Computed values

According to HSEsol, a 2D form of lead iodide (double layer, interlayer rotation 180°, I over a subsurface I site) has a calculated VBM–CBM gap of 3.10 eV.

At the HSE06@PBE level, cubic tungsten trioxide shows a calculated VBM–CBM gap of 2.17 eV. In experiments on WO3 (phase not stated), the band gap is 2.8 eV (indirect, approximate).

At the LDA level, a sheet of InS (two layers, turned 180°, S over S) shows a calculated VBM–CBM gap of 1.30 eV.

At the HSEsol level, ScGaInN3 in Pc (2 + 2 superlattice) shows a calculated VBM–CBM gap of 2.34 eV.

At the HSE06@PBE level, a 2D form of GaInTe₂ (bilayer, 180° twist, Te on top of Ga) shows a calculated VBM–CBM gap of 1.28 eV.

At the PBEsol level, LuSbPNF₂ in No. 6 (2/2 superlattice) shows a calculated VBM–CBM gap of 0.00 eV.

According to WC, InGaNAs in No. 156 has a calculated VBM–CBM gap of 0.00 eV.

At the HSE06@PBE level, Cs2Pb2Br3Cl3 in R-3m (1 + 1 superlattice) (remark: doubtful: the k-mesh, or the interpolation on it, may be too coarse) shows a calculated VBM–CBM gap of 2.25 eV. In experiments on CsPbBr1.5Cl1.5 (alloy, Pnma), the band gap is 2.72 eV.

At the B3LYP level, MoWS₄ in No. 187 shows a calculated VBM–CBM gap of 1.77 eV. As measured, MoWS4 (alloy, P63/mmc) has a band gap of 1.4 eV (photoluminescence at ambient conditions).

At the PBE level, a sheet of MoTe2 (two layers, turned 180°, Te over a hollow) shows a calculated VBM–CBM gap of 1.08 eV.

According to HSE06@PBE, a 2D form of SiSSe has a calculated VBM–CBM gap of 1.35 eV.

At the r²SCAN level, Ga₂In₂Sb₃P in No. 111 (2/2 superlattice) (remark: doubtful: the gap is so narrow that the bands may be crossed or inverted) shows a calculated VBM–CBM gap of 0.09 eV.